Simulation summary

| Formula | Symmetry | Case | Functional | Remark | Result | experiment |
|---|---|---|---|---|---|---|
| Cs2KAt3 | P-3m1 | - | HSE | - | calculated band gap 3.95 eV | - |
| N2Se3O2 | C2/c | - | rVV10 | doubtful | cell volume per atom 18.0 Å³ per atom | - |
| Ge2S3 | R-3 | +1% uniaxial strain along [0001] | rVV10 | - | lowest optical-branch frequency at the BZ center (negative for an imaginary mode) 71.63 cm⁻¹ | - |
| zincblende ZnTe | - | +2.25% biaxial strain in the (111) plane | PET-OMAD-S (machine-learned potential) | - | cell volume per atom 28.9 Å³ per atom | unstrained ZnTe (F-43m): volume = 28.22 Å³/atom (diffraction) |